Calculated properties

SevenNet-0 (machine-learned potential) predicts that a neutral Si interstitial in Ca2TiPt3Si4 [P-4m2] (30-atom cell, from the pure elements) has a defect formation energy of 0.78 eV. MEAM (force field) gives Mn3Fe2Co2 [#166] a bulk modulus of 165 GPa. PBEsol+DMFT gives AgCuO2 [#194] a largest lasting moment of a d shell in the paramagnet of 0.593 μB and a largest instantaneous moment of a d shell of 1.009 μB. PBEsol gives Al5Sb3Se3 [Pmm2] a bulk modulus of 35 GPa. HSE06 gives a (001)-oriented surface of V2Al3 [#213] (film 6.6 angstroms in thickness) a density of states within about 0.2 eV of the Fermi level of 0.605 states/eV per atom. optB86b-vdW predicts that S at the Br position in ThBrCl [#11] (1 in every 8 substituted) has a density of states within about 0.4 eV of the Fermi level of 0.484 states/eV per atom. PBEsol gives a (001)-oriented surface of NiFe [#141] (film 12.4 angstroms in thickness) a work function of 4.76 eV. HSE06 gives a (10-10)-oriented surface of MgZn2-type YRu2 (film 13.5 angstroms in thickness) (remark: doubtful: it includes the strain energy of another functional's geometry) a surface energy of 1.94 J/m². PET-OMAD-S (machine-learned potential) predicts that a (0001)-oriented surface of Sr2PtIn6 [#164] (film 12.6 angstroms in thickness) has a surface energy of 0.78 J/m². PBEsol predicts that a neutral vacant Ti site (site 3 of 3) in HfTi3C2Si2 [#6] (32-atom supercell, elemental reference states) has a defect formation energy of 4.59 eV. HSE12 gives a film, in (100) orientation, of EuTiO3Cl (about 9 Å thick, with sulfur in place of the outermost oxygen) an electron affinity of 5.19 eV. r²SCAN gives Ge at the Ga position in MgPd2Ga [#194] (1 in every 8 substituted) a density of states within about 0.4 eV of the Fermi level of 0.380 states/eV per atom. r²SCAN predicts that Hf2Zr6CN7 [#2] has a density of states within about 0.4 eV of the Fermi level of 0.300 states/eV per atom. r2SCAN-L predicts that a nanosheet of ZrSeTe [#11] (2L) (remark: doubtful: the gap is so narrow that the bands may be crossed or inverted) has a calculated band gap of 0.03 eV. HSE06 gives a neutral N vacancy (site 6 of 6) in Ga2AlN3 [Pm] (24-atom cell) a calculated widest gap near the Fermi level of 2.245 eV and a calculated gap between filled and empty levels of 0.000 eV. Measurements on Ga2AlN3 (alloy, P63mc) find a band gap of 4.09 eV (film, photoluminescence peak). r²SCAN gives a (110)-oriented surface of ZrCu2Ga [#225] (film 4.3 angstroms in thickness) a surface energy of 1.65 J/m².